Computed values

- wurtzite cadmium selenide (10-10) (#186), slab thickness = 14.9 Å: r²SCAN calculated min. direct gap 1.440 eV; vs measured: bulk CdSe (P63mc): band gap 1.74 eV (300 K)
- Ag2SiS3 (100) (#36), slab thickness = 17.1 Å: HSE06 calculated min. direct gap 2.789 eV
- MgPbSe2 (100) (#12), slab thickness = 16.2 Å: r2SCAN+rVV10 calculated min. direct gap 1.535 eV
- Rb2CuAuCl2Br4 (100) (#139), slab thickness = 7.4 Å: HSE06 calculated min. direct gap 1.690 eV
- CdZn3S4 (11-20) (#160), slab thickness = 9.6 Å: r2SCAN+D3(BJ) calculated min. direct gap 2.659 eV; vs measured: Cd0.25Zn0.75S (alloy, P63mc): band gap 3.2 eV (film, optical absorption)
- CsHSe (P21/m): HSE06 calculated min. direct gap 3.670 eV, hole effective mass (harmonic mean over directions) 1.046 m_e
- Zn2CdO3 (100) (#36), slab thickness = 10.1 Å: PBEsol+D3 calculated min. direct gap 1.051 eV
- RuP3 (P-1): HSEsol calculated min. direct gap 2.068 eV